First-principles data

1. beryllium cadmium sulfide (BeCd3S4) in I-42m: HSE06 calculated direct gap Eg,dir 2.723 eV
2. ordered GaAs0.4Sb0.6 in I-4m2, +1.6% [110] uniaxial strain: GW (G0W0@r2SCAN) calculated direct gap Eg,dir 0.857 eV
3. C6H6IP in P21/m: LDA calculated direct gap Eg,dir 2.836 eV
4. Na2SrSe2 in P-3m1, +2% biaxial strain in the (11-20) plane: GLLB-SC calculated direct gap Eg,dir 4.760 eV
5. cesium hexafluorobromate(V) in R-3m: DD-PBE0 calculated direct gap Eg,dir 7.757 eV
6. barium lutetium selenide (Ba2Lu2Se5) in Ima2: AK13 calculated direct gap Eg,dir 2.700 eV
7. tetrafluorogermane in Fdd2: HSE06+D3(BJ) calculated direct gap Eg,dir 7.924 eV
8. r-BN in R3m, +1.5% shear strain between [1-100] and [11-20]: DD-RSH-CAM calculated direct gap Eg,dir 7.502 eV [measured: BN (hexagonal layered, P63/mmc): smallest direct gap 6.36 eV (film, 300 K, photocurrent excitation spectroscopy)]
9. gallium sesquitelluride in Imm2: CAM-B3LYP (remark: doubtful) calculated direct gap Eg,dir 3.626 eV
10. Si2PN3 in P21: GW (G0W0@HSE06) calculated direct gap Eg,dir 3.760 eV, median optical transition energy 7.943 eV
11. PdS6Br2 in P-1, +0.5% [001] uniaxial strain: SOGGA11-X calculated direct gap Eg,dir 4.024 eV
12. In3AlP3As in P3m1: TASK calculated direct gap Eg,dir 1.704 eV
13. TaRuFeIn in F-43m: HISS calculated direct gap Eg,dir 1.831 eV, Voigt–Reuss–Hill shear modulus 147.5 GPa, Hill-averaged Young's modulus 366.9 GPa, elastic stiffness c11 401.9 GPa, elastic stiffness c12 157.4 GPa, elastic stiffness c44 167.2 GPa
14. UCdO4 in R-3m, +1.5% biaxial strain in the (0001) plane: DD-RSH-CAM calculated direct gap Eg,dir 4.747 eV
15. CsSrCaO6Br in R3: HSE06 calculated direct gap Eg,dir 3.434 eV
16. ordered Cd0.8Zn0.2Se in I-4: SCAN+rVV10 calculated direct gap Eg,dir 0.984 eV